Simulation summary

With LDA, we obtain for silver(I) chloride [P6₃mc] (remark: doubtful: it includes the strain energy of another functional's geometry) an E − E_rocksalt of 42.84 meV per atom.

Calculations on post-perovskite magnesium metagermanate with rigid-ion Morse (force field) yield a relative total energy (C2/c phase taken as zero) of 72.09 meV per atom.

Calculations on IrCo2 [P-3m1] (+1.6% biaxial strain in the (0001) plane) with LDA yield a net magnetization of 1.0 Bohr magnetons per atom.

With r²SCAN, we obtain for pyrite-type platinum diarsenide a Hill-averaged shear modulus GH of 99.01 GPa, a polycrystalline Young's modulus (Hill) of 243.8 GPa, an elastic stiffness constant C11 of 330.4 GPa, an elastic stiffness constant C12 of 61.56 GPa and an elastic stiffness constant C44 of 80.55 GPa.

With optB88-vdW, we obtain for Sc2AlGaO6 [Cm] (-2.4% biaxial strain in the (010) plane) (remark: doubtful) a directionally averaged hole effective mass (harmonic mean) of 1.700 mₑ.

With CHGNet 0.3.0 (machine-learned potential), we obtain for Ga₄Al₂N₃P₃ [P3m1] (+2% equibiaxial strain in (0001)) a strain energy of 4.655 meV per atom and an average in-plane normal stress (+ tensile, − compressive) of 2.473 GPa.

With vdW-DF-cx, we obtain for MoRu [P6̄m2] (under 7.5 GPa) a V/N of 14 A^3/atom.

Calculations on YNiSi₃ [Cmmm] with LAK yield a V/N of 16 A^3/atom. In the lab, YNiSi3 (Amm2) shows a volume of 16.59 Å³/atom (diffraction).

With HSE03, we obtain for wurtzite CdS [P63mc] a calculated Eg (direct) of 1.950 eV. In experiments on CdS (P63mc), the band gap is 2.5 eV (298 K).

With PBE, we obtain for yttrium orthoaluminate [I4/mcm] (under 2 GPa) (remark: doubtful: it includes the strain energy of another functional's geometry) an enthalpy with the R3̄c phase taken as zero of 20.75 meV per atom.

With EAM (force field), we obtain for WTa5 [P2/m] a V/N of 18 A^3/atom.

Calculations on SnSi2O6 [C2] (-0.75% biaxial strain in the (001) plane) with optB88-vdW yield a calculated Eg (direct) of 3.556 eV.

Calculations on MgZnO₂ [Cm] (Cm site ordering, fraction of unlike pairs = 50%) with MACE-MPA-0 (machine-learned potential) yield a relative energy taking the Cm atomic ordering with 56% unlike-species pairs as zero of 1.334 meV per atom.

With rVV10, we obtain for Sn₂C₃ [R3̄m] a heat of formation of 1.0 eV/atom.

With PBE, we obtain for CrMn3Ge4 [R3] (-1.2% uniaxial strain along [0001]) a mean transverse strain ε_trans of 0.397 %.

With MACE-MPA-0+D3(BJ) (machine-learned potential), we obtain for strontium zirconium oxide [Imma] a V/N of 14 A^3/atom. In experiments on SrZrO3 (Pnma), the volume is 13.79 Å³/atom (diffraction).